* monoclinic Pb3Zn2SeSTe3 (Cm, monoclinic): MACE-MPA-0 (machine-learned potential) arithmetic mean of the Voigt and Reuss shear moduli 7.23 GPa, E_Hill 19.06 GPa, Γ-point frequency of the computational cell's topmost phonon branch 285.0 cm^-1, enthalpy of mixing ΔH_mix from the Cm end members Pb3Zn2S2Te3 and Pb3Zn2Se2Te3 -1.483 meV/atom, ν (Hill average) 0.318, polycrystalline longitudinal sound velocity 2.087 km/s
* triclinic CuAgIn2S2Se2 (P1, triclinic): evGW0@r²SCAN theoretical VBM–CBM gap 0.39 eV
* tetragonal GeSi3 (P-4m2, tetragonal): PET-MAD-S 1.6 (machine-learned potential) V/N 20.8 Å³ per atom
* orthorhombic LiInSSe (I212121, orthorhombic): PBEsol (remark: without LO-TO splitting) top zone-centre optical mode 365 cm^-1
* Cu4SnSiS6 (Cm), -2.4% biaxial strain in the (001) plane: HSE06 lowest zone-center optical phonon frequency (negative if imaginary) 63.80 cm^-1
* cubic Mg2C (Fm-3m, cubic), (001) in-plane biaxial strain of +1.5%: HSE06 theoretical min. direct gap 2.103 eV, strain energy E_s 5.395 meV/atom, half-trace of the in-plane stress tensor (compression negative) 4.221 GPa
* orthorhombic TiCuZnGe (Pmmm, orthorhombic): r2SCAN volumetric mass density 7.348 g/cm3, ⟨d_NN⟩ 2.640 angstrom, a 3.721 angstrom, length of lattice vector b 3.746 angstrom, length of lattice vector c 4.044 angstrom, mean Ge-site bond distance (CN = 12) 2.715 angstrom
* orthorhombic HfPd (Cmcm, orthorhombic): WC (remark: doubtful: it includes the strain energy of another functional's geometry) E_f -0.68 eV per atom [experimental value: formation enthalpy -134.8 kJ/mol (high-temperature mixing calorimetry at 1400 K)]
* Ti3AlC (Pm-3m): LDA density of states within about 0.4 eV of the Fermi energy 0.634 states/eV per atom
* TaNb2Mo3 (Cmmm): PBEsol bulk elastic modulus 237 GPa
* trigonal BaLaSn2Ge2 (P-3m1, trigonal): PET-OMat-S (machine-learned potential) bulk elastic modulus 42 GPa
* LaPd2Al (R-3m): optB88-vdW E_f -0.90 eV per atom
* tetragonal BaZrN2 (P4/nmm, tetragonal), under an applied pressure of 4 GPa: rSCAN theoretical VBM–CBM gap 1.41 eV [experimental value: BaZrN2 (P4/nmm) at ambient pressure: band gap 1.97 eV (polycrystal, optical absorption edge)]
* tetragonal FePdPt2 (P4/mmm, tetragonal), uniaxial [110] strain of +0.75%: HSE06 lowest zone-center optical phonon frequency (negative if imaginary) 113.0 cm^-1
* Cu2Sb-type MnAlGe: SevenNet-0 (machine-learned potential) lowest zone-center optical phonon frequency (negative if imaginary) 87.98 cm^-1
* monoclinic Sn2Si3 (C2/m, monoclinic): PBEsol E_f 0.10 eV per atom
* rhombohedral AlB3P4 (R3m, rhombohedral): PBEsol Debye temperature from elastic constants 714.5 K
* TaAs (I41md): PBEsol V/N 17.0 Å³ per atom
* GaAl4P2As3 (I-4m2): PBEsol second-order elastic constant C13 57.67 GPa, second-order elastic constant C33 116.9 GPa, second-order elastic constant C44 54.88 GPa, ν (Hill average) 0.266, Vickers hardness (empirical model) 6.472 GPa, polycrystalline longitudinal sound velocity 6.165 km/s
* rhombohedral Be2CdZn2S5 (R3m, rhombohedral), (11-20) in-plane biaxial strain of +3%: r2SCAN strain energy E_s 15.70 meV/atom, half-trace of the in-plane stress tensor (compression negative) 4.375 GPa
* monoclinic Ca2Sc3GaTe8 (Pm, monoclinic), keeping the Ca2Al3GaTe8 lattice: LDA theoretical min. direct gap 1.014 eV
* rhombohedral MgLaPd2 (R-3m, rhombohedral): PBEsol (remark: without LO-TO splitting) top zone-centre optical mode 288 cm^-1
* scheelite CaWO4: LDA V/N 12.2 Å³ per atom [experimental value: volume 13.03 Å³/atom (diffraction)]
* monoclinic CuInAg (P21/m, monoclinic): PBEsol E_f 0.02 eV per atom
* tetragonal TiPd2Zn (I4/mmm, tetragonal): PBEsol (remark: doubtful: it relaxed to a cell whose proportions differ from the given one's by over 8%) density of states within about 0.4 eV of the Fermi energy 0.712 states/eV per atom
* powellite (CaMoO4), (110) biaxial strain, ε_∥ = +1%, ε_⊥ = 0: PBEsol theoretical min. direct gap 3.377 eV [experimental value: unstrained CaMoO4 (tetragonal scheelite, I41/a): band gap 3.79 eV (powder, UV-vis diffuse reflectance)]
* Na2YBiO4 (P2/m), at 7.5 GPa: HSE12 V/N 13.3 Å³ per atom
* monoclinic Ag2CdSiSe2S2 (Pc, monoclinic): AM05 hole eff. mass (directional harmonic avg.) 0.848 m0
* rhombohedral Ag2ZrCl6 (R-3, rhombohedral), (0001) in-plane biaxial strain of +1%: M08-SO theoretical VBM–CBM gap 6.96 eV
* cubic NbNiCo4 (F-43m, cubic), keeping the NbRhCo4 lattice: HSE06 theoretical VBM–CBM gap 0.00 eV
* orthorhombic PbSnSeS (Pmm2, orthorhombic), (100) biaxial strain, ε_∥ = +3%, ε_⊥ = 0: PBEsol lowest zone-center optical phonon frequency (negative if imaginary) -107.7 cm^-1
* La3Y3In3Mg2Al (Imm2): HSE06 density of states within about 0.4 eV of the Fermi energy 0.478 states/eV per atom